Formula; Symmetry; Case; Theory; Remark; Result; expt.
Hg3ZnS2Se2; P3m1; -0.5% uniaxial strain parallel to [1-100]; LDA; -; average volume per atom 24.8 A^3/atom; -
GaSeBr7; Pc; +2% uniaxial strain parallel to [100]; rev-vdW-DF2; -; hole effective mass (harmonic mean over directions) 3.729 mₑ; -
Pd2Sn3Pb; Pn-3m; -; PBEsol; -; formation energy per atom -0.36 eV per atom; -
Ti5Mo4Al; P4/mmm; -; MACE-MPA-0 (machine-learned potential); -; min. optical phonon freq. at Γ (imag. as negative) 21.71 cm-1; -
Zn4BiAs2; P1; -; PET-OMat-S (machine-learned potential); -; bulk modulus K 29 GPa; -
Ag2GaBSe4; I-42m; -; SevenNet-0 (machine-learned potential); -; average volume per atom 22.7 A^3/atom; -
Lu3Co2Zn; P4/mmm; -; BEEF-vdW; -; average volume per atom 19.0 A^3/atom; -
Ag2GeSiTe4; Fmm2; -2% uniaxial strain parallel to [001]; r2SCAN; -; average volume per atom 30.4 A^3/atom; -
BaSrO2; P-6m2; -2% uniaxial strain along [11-20]; rSCAN; -; calculated smallest direct gap 3.317 eV; -
Au4Ag3CdIn; P-1; P-1 order with 67% unlike pairs; r2SCAN; -; "density of states within about 0.4 eV of the Fermi energy 0.273 states/eV per atom; total energy with respect to the Cm-ordered phase -0.415 meV atom⁻¹"; -
Pd4CuAg; C2/m; -; PET-OMAD-S (machine-learned potential); -; average volume per atom 14.4 A^3/atom; -
C8H6O4; P-1; at 1 GPa; PET-OMAD-S+D3(BJ) (machine-learned potential); -; average volume per atom 8.6 A^3/atom; C8H6O4 (P-1) at ambient pressure: volume = 9.85 Å³/atom (298 K, diffraction)
In4BAs3Sb2; Cm; lattice parameters set to Ga4BAs3Sb2 values; optB88-vdW; -; density of states within about 0.2 eV of the Fermi energy 0.025 states/eV per atom; -
C4H4N8O2; P21/c; -; rVV10; -; average volume per atom 9.9 A^3/atom; volume = 10.03 Å³/atom (153 K, diffraction)
Rb3AlF6; I4/m; -; HSE06; -; calculated energy band gap 8.38 eV; -
MgGeZn4O6; P3; -; LDA; doubtful: it includes the strain energy of another functional's geometry; formation energy per atom -1.84 eV per atom; -
C18H10Te4; P-1; -; vdW-DF3-opt2; -; average volume per atom 12.6 A^3/atom; -
Ca7Sb3O2; I4/mmm; lattice parameters set to Ca7Bi3O2 values; r2SCAN; -; bulk modulus K 44 GPa; -
BaMg6Ag4; P-6m2; -; r2SCAN; -; "a 7.913 Å; c 4.604 Å; D_calc 4.753 g/cc; average nearest-neighbor distance 2.875 Å; shortest bond length from Ag to its first coordination sphere 2.737 Å; longest center-to-vertex distance in the Ag coordination polyhedron 2.958 Å"; -
Ni5In; Cmmm; FM ordering; r2SCAN-L; -; net spin moment 0.29 μ_B/atom; -
Hf2MoCo6Al3; P4/mmm; -; MACE-MPA-0 (machine-learned potential); doubtful: it relaxed to a cell whose proportions differ from the given one's by over 8%; average volume per atom 13.3 A^3/atom; -
Pb3Cd2Te5; R-3m; -; r2SCAN; -; average volume per atom 32.1 A^3/atom; -
PbSi4; Imm2; on the lattice of SnSi4; r2SCAN; -; "average nearest-neighbor distance 2.383 Å; ⟨d⟩ from the Pb site to its 4 NNs 2.604 Å"; -
V2Ta3Si4; P21/c; -; LDA; -; density of states within about 0.4 eV of the Fermi energy 0.666 states/eV per atom; -
Ba2SrSb2; P-3m1; -; EV93; doubtful; "direction-averaged optical dielectric constant 9.316; n_∞ (orientational average) 3.052"; -
CdRhCl6; R-3; -; PET-OMat-S (machine-learned potential); -; formation energy per atom -0.83 eV per atom; -
TiCl2; Fmm2; ε_biax = -0.5% in the (010) plane; LDA; doubtful; effective mass of electrons 0.90 mₑ; -
HfTaTeSSe2; Pm; ε_biax = +2.4% in the (001) plane, all other strains zero; r2SCAN+rVV10+SOC; -; density of states within about 0.4 eV of the Fermi energy 0.475 states/eV per atom; -
Ni3Cu2Ga; Cmmm; +2% uniaxial strain parallel to [001]; r2SCAN; -; average volume per atom 11.2 A^3/atom; -
Mg2Mo4NiRh5; I4/mmm; ε_biax = -1% in the (001) plane; GAM; -; calculated energy band gap 0.00 eV; -
Ir2RhAl4; R-3m; -; PBEsol; -; average volume per atom 14.7 A^3/atom; -
CaZn; P4/mmm; -; optB88-vdW; -; average volume per atom 23.0 A^3/atom; -